When tetragonal AuPdZr4 (P4/mmm) is calculated with SOGGA, the electronic density of states near the Fermi level (within about 0.2 eV) is 0.531 states/eV per atom.
When monoclinic Ga3AlGeAs2Se (Cm) is calculated with GGA-PBEsol, the K_0 is 63 GPa.
We ran r²SCAN on rhombohedral Al3RhMg2 (R-3m) and found that its cell length a is 5.265 Å, its unit-cell parameter c is 12.48 Å, its volumetric mass density is 3.867 g/cc, its mean nearest-neighbour distance is 2.709 Å and its average distance between Al and its 12 nearest neighbours is 2.830 Å.
When rhombohedral Cd4MgS2Se3 (R3m) is calculated with r2SCAN+rVV10, the directional harmonic mean hole mass ⟨1/m_h*⟩⁻¹ is 0.338 m₀.
When cubic Fe5Hf (F-43m) (+3.6% [110] uniaxial strain) is calculated with r²SCAN, the frequency of the lowest Γ-point optical mode (negative values denote imaginary frequencies) is 145.8 cm^-1.
When tetragonal GaInCa2N2 (P4mm) (under 6 GPa pressure) is calculated with GGA-PBEsol (remark: without LO-TO splitting), the highest phonon wavenumber at q = 0 (without LO–TO splitting) is 719 cm^-1.
We ran r2SCAN-L on hexagonal LiSrSi (P6_3/mmc) and found that its atomic volume is 24.7 Å3/atom.
We ran MACE-MPA-0 (machine-learned potential) on rhombohedral SnCd4Te5 (R-3m) (remark: without LO-TO splitting) and found that its highest phonon wavenumber at q = 0 (without LO–TO splitting) is 121 cm^-1.
When trigonal Pb2SiGe3 (P3m1) is calculated with HSE, the atomic volume is 28.0 Å3/atom.
We ran CHGNet 0.3.0+D3(BJ) (machine-learned potential) on AlCl3 (R-3) (at 3 GPa) and found that its atomic volume is 19.6 Å3/atom. Experiment gives AlCl3 (C2/m) at ambient pressure a volume of 22.09 Å³/atom (diffraction).
We ran GGA-PBEsol on CsBiS2 (R3m) and found that its second-order elastic constant C13 is 25.96 GPa, its second-order elastic constant C33 is 76.38 GPa, its second-order elastic constant C44 is 21.24 GPa, its polycrystalline Poisson's ratio ν (Hill average) is 0.279, its polycrystalline P-wave velocity is 3.458 km/s and its shear sound speed (polycrystalline) is 1.913 km/s.
We ran WC on PbCl2-type CaCl2 and found that its formation energy per atom is -2.72 eV atom⁻¹. As measured, CaCl2 (Pnnm) has a formation enthalpy of -2.749 eV/atom.